Formula & Symmetry & Case & Theory & Remark & Result & measured \\
\hline
AgCu$_2$K$_3$C$_6$ & C2/m & - & DFT-r2SCAN & - & one-third of the trace of the high-frequency dielectric tensor 3.587; zero-frequency electronic refractive index (directional average) 1.894 & - \\
ZnSiAsP & I2$_1$2$_1$2$_1$ & - & SOGGA & doubtful & one-third of the trace of the high-frequency dielectric tensor 11.91; zero-frequency electronic refractive index (directional average) 3.451 & - \\
Ca8N2P2TeSe & Amm2 & - & r2SCAN+D4 & - & one-third of the trace of the high-frequency dielectric tensor 6.593; zero-frequency electronic refractive index (directional average) 2.568 & - \\
GaKGeSe$_3$S & P1 & - & DFT-PBEsol & - & one-third of the trace of the high-frequency dielectric tensor 5.717; zero-frequency electronic refractive index (directional average) 2.391 & - \\
GaLaOS$_2$ & Pbcm & - & DFT-r2SCAN & - & one-third of the trace of the high-frequency dielectric tensor 6.252; zero-frequency electronic refractive index (directional average) 2.500 & - \\
AgLuFr$_2$I$_5$Br & I4mm & - & DFT-PBEsol & - & one-third of the trace of the high-frequency dielectric tensor 4.573; zero-frequency electronic refractive index (directional average) 2.138; Δn (n$_e$ − n$_o$) -0.057 & - \\
Cs$_2$SeF$_2$Cl$_4$ & I4/mmm & - & DFT-PBEsol & - & one-third of the trace of the high-frequency dielectric tensor 3.065; zero-frequency electronic refractive index (directional average) 1.751; Δn (n$_e$ − n$_o$) -0.207 & - \\
CdMgSe$_2$ & Pc & - & r2SCAN+D4 & - & one-third of the trace of the high-frequency dielectric tensor 5.588; zero-frequency electronic refractive index (directional average) 2.364 & - \\
Sc5AuS8 & F-43m & - & DFT-PBEsol & doubtful & one-third of the trace of the high-frequency dielectric tensor 9.033; orientation-averaged phonon thermal conductivity at 300 K 1.095 W/mK; isotropic average of the lattice thermal conductivity tensor at 300 K in the absence of isotopic disorder 1.096 W/mK; zero-frequency electronic refractive index (directional average) 3.006 & - \\
Sc$_4$CaSrO$_8$ & F$\bar{4}$3m & - & BLYP & - & one-third of the trace of the high-frequency dielectric tensor 4.041; zero-frequency electronic refractive index (directional average) 2.010; Δn (n$_e$ − n$_o$) 0.000 & - \\
Rb$_3$KH$_4$ & #65 & - & DFT-PBEsol & - & one-third of the trace of the high-frequency dielectric tensor 2.936; zero-frequency electronic refractive index (directional average) 1.713 & - \\
HgZnO$_2$ & C2/c & -1.5% equibiaxial strain in (001) & DFT-r2SCAN & doubtful & one-third of the trace of the high-frequency dielectric tensor 6.187; zero-frequency electronic refractive index (directional average) 2.487 & - \\
Al2GeSe & I-42d & +2% biaxial strain in the (001) plane & EV93 & - & one-third of the trace of the high-frequency dielectric tensor 9.690; zero-frequency electronic refractive index (directional average) 3.113 & - \\
corundum-type In$_2$O$_3$ & R$\bar{3}$c & -1.5% equibiaxial strain in (11$\bar{2}$0) & DFT-PBEsol & doubtful & one-third of the trace of the high-frequency dielectric tensor 5.094; zero-frequency electronic refractive index (directional average) 2.257 & unstrained In2O3 (Ia-3): electronic permittivity = 4.08 (single crystal), refractive index = 1.9985 (minimum-deviation prism) \\
Zn$_3$BeS$_4$ & R3m & ε_[1$\bar{1}$00] = +2.4%, uniaxial & r2SCAN+D3(BJ) & - & one-third of the trace of the high-frequency dielectric tensor 5.295; zero-frequency electronic refractive index (directional average) 2.301 & - \\
Zn$_2$Si$_2$P$_3$As & C2 & - & r2SCAN+D4 & - & one-third of the trace of the high-frequency dielectric tensor 9.842; zero-frequency electronic refractive index (directional average) 3.137 & - \\
Cs$_5$HBr$_4$ & I4/m & - & DFT-r2SCAN & - & one-third of the trace of the high-frequency dielectric tensor 2.500; zero-frequency electronic refractive index (directional average) 1.581; Δn (n$_e$ − n$_o$) 0.000 & - \\
LaCsS$_2$ & R3m & - & DFT-r2SCAN & - & one-third of the trace of the high-frequency dielectric tensor 4.399; zero-frequency electronic refractive index (directional average) 2.097; Δn (n$_e$ − n$_o$) -0.142 & - \\
Br$_5$Cs$_2$OTa & I4mm, No. 107 & - & DFT-r2SCAN & - & one-third of the trace of the high-frequency dielectric tensor 3.055; zero-frequency electronic refractive index (directional average) 1.748; Δn (n$_e$ − n$_o$) -0.101 & - \\
SrSbO2Cl & Cmcm & - & r2SCAN+D3(BJ)-ATM & - & one-third of the trace of the high-frequency dielectric tensor 3.857; zero-frequency electronic refractive index (directional average) 1.964 & - \\
Ca$_6$GeO$_8$ & Fm$\bar{3}$m & - & DFT-r2SCAN & - & one-third of the trace of the high-frequency dielectric tensor 3.373; zero-frequency electronic refractive index (directional average) 1.837; Δn (n$_e$ − n$_o$) 0.000 & - \\
KHS & R3m & - & DFT-r2SCAN & - & one-third of the trace of the high-frequency dielectric tensor 2.715; zero-frequency electronic refractive index (directional average) 1.648; Δn (n$_e$ − n$_o$) -0.055 & - \\
GaAl$_3$S$_2$Te$_4$ & P1 & - & DFT-PBEsol & - & one-third of the trace of the high-frequency dielectric tensor 7.609; zero-frequency electronic refractive index (directional average) 2.759 & - \\
TlAsF6 & R-3 & - & DFT (LDA) & - & one-third of the trace of the high-frequency dielectric tensor 2.469; zero-frequency electronic refractive index (directional average) 1.571; Δn (n$_e$ − n$_o$) 0.023 & - \\